Q: What does DFT-PBEsol give for SnGe₇ (space group P3m1, trigonal) (remark: without LO-TO splitting)?
A: The highest-frequency Γ mode without LO–TO splitting is 276 1/cm.
In experiments on Ge0.875Sn0.125 (alloy, diamond cubic, biaxially strained, Fd-3m), the highest zone-centre phonon is 291.1 cm⁻¹ (film, 300 K, Raman spectroscopy).

Q: What does SevenNet-l3i5 (machine-learned potential) give for Ni₄SnSiO₈ (space group F4̄3m, cubic) (at 2 GPa) (remark: without LO-TO splitting)?
A: The highest-frequency Γ mode without LO–TO splitting is 782 1/cm.

Task: estimate the PET-OMAD-S (machine-learned potential) result for TiMo₂Ru₃ (space group P4/mmm, tetragonal) (remark: without LO-TO splitting).
Answer: highest-frequency Γ mode without LO–TO splitting 294 1/cm

Task: estimate the rVV10 result for Sn₂SiSe₆ (space group R3̄, rhombohedral) (remark: without LO-TO splitting).
Answer: highest-frequency Γ mode without LO–TO splitting 314 1/cm

Task: estimate the DFT-PBEsol result for AlB₂N₃ (space group P4̄m2, tetragonal) (at 4.5 GPa) (remark: without LO-TO splitting).
Answer: highest-frequency Γ mode without LO–TO splitting 1166 1/cm

Q: What does MEAM (force field) give for Cu3Au-type PdCu₃ (remark: without LO-TO splitting)?
A: The highest-frequency Γ mode without LO–TO splitting is 212 1/cm.

Task: estimate the DFT-PBEsol result for FeRhSi2 (space group P4/mmm) (remark: without LO-TO splitting).
Answer: highest-frequency Γ mode without LO–TO splitting 325 1/cm

Q: What does PET-OMat-S (machine-learned potential) give for ScCuS₂ (space group R3̄m, rhombohedral) (remark: without LO-TO splitting)?
A: The highest-frequency Γ mode without LO–TO splitting is 424 1/cm.

Task: estimate the DFT (r2SCAN) result for AuAgCl₆ (space group R3̄, rhombohedral) (-0.5% biaxial strain in the (0001) plane) (remark: without LO-TO splitting).
Answer: highest-frequency Γ mode without LO–TO splitting 308 1/cm

Task: estimate the N12 result for PtIn₂ (space group Fm3̄m, cubic) (+1.5% shear strain between [110] and [001]) (remark: without LO-TO splitting).
Answer: highest-frequency Γ mode without LO–TO splitting 140 1/cm

Q: What does DFT-PBEsol give for LaAgCdAs₂ (space group P3m1, trigonal) (remark: without LO-TO splitting)?
A: The highest-frequency Γ mode without LO–TO splitting is 181 1/cm.

Q: What does MACE-MPA-0 (machine-learned potential) give for NbFe₂In (space group Fm3̄m, cubic) (+2% biaxial strain in the (110) plane) (remark: without LO-TO splitting)?
A: The highest-frequency Γ mode without LO–TO splitting is 198 1/cm.

Q: What does PET-OMAD-S (machine-learned potential) give for c-boron nitride (+2.4% uniaxial strain along [001]) (remark: without LO-TO splitting)?
A: The highest-frequency Γ mode without LO–TO splitting is 1029 1/cm.
As measured, unstrained BN (zinc blende (cubic), F-43m) has a highest zone-centre phonon of 1056 cm⁻¹ (Raman scattering).

Task: estimate the hybrid DFT (HSE06) result for CsNaHgSe2 (space group I-4m2) (on the lattice of CsNaHgTe2) (remark: without LO-TO splitting).
Answer: highest-frequency Γ mode without LO–TO splitting 203 1/cm

Task: estimate the DFT (r2SCAN) result for Cd₄SiGeO₈ (space group F4̄3m, cubic) (remark: without LO-TO splitting).
Answer: highest-frequency Γ mode without LO–TO splitting 795 1/cm

Q: What does hybrid DFT (HSE06) give for ScZrRhCu (space group F4̄3m, cubic) (remark: without LO-TO splitting)?
A: The highest-frequency Γ mode without LO–TO splitting is 234 1/cm.

Task: estimate the DFT-PBEsol result for InGaB₂P₃Sb (space group Cm, monoclinic) (on the lattice of InGaB2As3Sb) (remark: without LO-TO splitting).
Answer: highest-frequency Γ mode without LO–TO splitting 613 1/cm

Q: What does DFT-PBEsol give for MgSnZn₂Te₄ (space group I4̄, tetragonal) (on the lattice of CdSnZn2Te4) (remark: without LO-TO splitting)?
A: The highest-frequency Γ mode without LO–TO splitting is 228 1/cm.

Task: estimate the DFT (r2SCAN) result for Ti₃ReNi₂ (space group P4/mmm, tetragonal) (+3% uniaxial strain along [100]) (remark: without LO-TO splitting).
Answer: highest-frequency Γ mode without LO–TO splitting 318 1/cm

Q: What does r2SCAN+rVV10 give for HfWSe₂Te₂ (space group P6̄m2, hexagonal) (on the lattice of VWSe2Te2) (remark: without LO-TO splitting)?
A: The highest-frequency Γ mode without LO–TO splitting is 292 1/cm.

Task: estimate the DFT (r2SCAN) result for LuZnNO (space group P4/mmm, tetragonal) (remark: without LO-TO splitting).
Answer: highest-frequency Γ mode without LO–TO splitting 574 1/cm

Q: What does DFT (r2SCAN) give for Mg₂Zn₂S₃Te (space group P3m1, trigonal) (at 4 GPa) (remark: without LO-TO splitting)?
A: The highest-frequency Γ mode without LO–TO splitting is 433 1/cm.

Q: What does PET-OMat-S (machine-learned potential) give for Zr₄C₂SbTe (space group P6̄m2, hexagonal) (remark: without LO-TO splitting)?
A: The highest-frequency Γ mode without LO–TO splitting is 510 1/cm.

Task: estimate the DFT-PBEsol result for Ni5Cd (space group P4/mmm) (remark: without LO-TO splitting).
Answer: highest-frequency Γ mode without LO–TO splitting 280 1/cm

Task: estimate the DFT (r2SCAN) result for Nb₂WSi₆ (space group C222, orthorhombic) (remark: without LO-TO splitting).
Answer: highest-frequency Γ mode without LO–TO splitting 423 1/cm

Q: What does DFT-PBEsol give for Na₂TaBiO₆ (space group R3, rhombohedral) (-1.6% biaxial strain in the (0001) plane) (remark: without LO-TO splitting)?
A: The highest-frequency Γ mode without LO–TO splitting is 813 1/cm.

Q: What does DFT-PBEsol give for HfSn₂O₆ (space group P3̄1m, trigonal) (remark: without LO-TO splitting)?
A: The highest-frequency Γ mode without LO–TO splitting is 705 1/cm.

Q: What does PET-OMat-S (machine-learned potential) give for Hg₂Mg₄SeTe₅ (space group P3m1, trigonal) (+1.6% uniaxial strain along [11-20]) (remark: without LO-TO splitting)?
A: The highest-frequency Γ mode without LO–TO splitting is 283 1/cm.

Q: What does rVV10 give for HfZr₃SeTe₇ (space group Pm, monoclinic) (remark: without LO-TO splitting)?
A: The highest-frequency Γ mode without LO–TO splitting is 211 1/cm.

Task: estimate the hybrid DFT (HSE06) result for Cd₄Zn₃S₆Se (space group R3m, rhombohedral) (+1% biaxial strain in the (0001) plane, other dimensions held) (remark: without LO-TO splitting).
Answer: highest-frequency Γ mode without LO–TO splitting 325 1/cm

Q: What does DFT (r2SCAN) give for titanium monoxide (space group P6̄2m, hexagonal) (+4.5% biaxial strain in the (0001) plane) (remark: without LO-TO splitting)?
A: The highest-frequency Γ mode without LO–TO splitting is 521 1/cm.

Task: estimate the DFT (r2SCAN) result for Hf3TiPd2 (space group P4mm) (remark: without LO-TO splitting).
Answer: highest-frequency Γ mode without LO–TO splitting 257 1/cm